Calculated properties

Within PET-MAD-S 1.6 (machine-learned potential), Ta₂PbSiGe₄ (P4̄2m, tetragonal) ((001) biaxial strain, ε = +2%) is found to have a volume of 26.3 Å^3/atom.

Within DFT-r2SCAN, Zr₂NbCN₂ (Cm, monoclinic) (67% unlike-species pairs, Cm ordering) is found to have a volume of 12.8 Å^3/atom.

Within EAM (force field), Fe3Ni (Fm-3m) is found to have a volume of 11.7 Å^3/atom.

Within DFT-PBEsol, Ba2SnTiO6 (P4mm) (started as Pm) is found to have a volume of 13.4 Å^3/atom.

PbRuO₃ (Pm3̄m, cubic) was studied in DFT-PBEsol, where its volume equals 12.1 Å^3/atom.

Within DFT-PBE, ScGaO₃ (R3c, rhombohedral) ((0001) biaxial strain, ε = +2%) is found to have a volume of 11.3 Å^3/atom.

ordered Mg₀.₅Zn₀.₅Cl₂ (P4̄m2, tetragonal) (uniaxial strain ∥ [110]: -1%) was studied in r2SCAN+D3(BJ), where its volume equals 24.5 Å^3/atom.

Within DFT-PBEsol, LaTiO₂Te (P4/mmm, tetragonal) is found to have a volume of 18.2 Å^3/atom.

Within DFT (LDA), ReSTe (R3m, rhombohedral) is found to have a volume of 19.9 Å^3/atom. As measured, ReSTe (F-43m) has a volume of 21.11 Å³/atom (296 K, diffraction).

Within DFT-PBEsol, Zn2SSe (P3m1) (+0.5% uniaxial strain along [0001]) is found to have a volume of 20.9 Å^3/atom.

WMoS₃Se (P3m1, trigonal) was studied in DFT (LDA), where its volume equals 17.7 Å^3/atom.

YGa₃N₄ (Pc, monoclinic) was studied in DFT-PBE, where its volume equals 13.2 Å^3/atom.

Li₆MgI₈ (Fm3̄m, cubic) was studied in MS2, where its volume equals 28.3 Å^3/atom.

K4SrSe2F2 (P4/mmm) (+2.4% uniaxial strain along [001]) was studied in DFT (LDA), where its volume equals 33.0 Å^3/atom.

SbB₃N₄ (Pmm2, orthorhombic) was studied in GFN1-xTB (tight binding), where its volume equals 13.4 Å^3/atom.

Pb2HfNbO6 (P4/mmm) (+2.4% biaxial strain in the (110) plane) was studied in PET-OMAD-S (machine-learned potential), where its volume equals 14.0 Å^3/atom.

Within DFT-PBE, K2ReF4Cl2 (P4/mmm) is found to have a volume of 22.4 Å^3/atom.

Within DFT-PBE, Sr₂HfRuO₆ (C2/m, monoclinic) is found to have a volume of 13.2 Å^3/atom.

Within DFT-PBEsol, Ag₃TaSe₂Te₂ (Cmm2, orthorhombic) is found to have a volume of 29.8 Å^3/atom.

MoGeSi (I4mm) (+1% biaxial strain in the (001) plane) was studied in PET-MAD-S 1.6 (machine-learned potential), where its volume equals 14.4 Å^3/atom.

Within DFT-PBE, spinel ZnIn₂O₄ (Fd3̄m, cubic) ((001) biaxial strain, ε = +0.5%) is found to have a volume of 13.3 Å^3/atom.

Within MACE-MPA-0 (machine-learned potential), ordered Sn₀.₂₅Si₀.₇₅ (P4̄m2, tetragonal) is found to have a volume of 24.0 Å^3/atom.

AlCu (P-6m2) (+2.4% biaxial strain in the (0001) plane) was studied in EAM (force field) (remark: doubtful: it relaxed to a cell whose proportions differ from the given one's by over 8%), where its volume equals 14.6 Å^3/atom. In the lab, unstrained AlCu (C2/m) shows a volume of 14.03 Å³/atom (diffraction).

Within PET-OMat-S (machine-learned potential), SiO2 (P6422) is found to have a volume of 14.0 Å^3/atom. Experimentally, it has a volume of 13.23 Å³/atom (diffraction).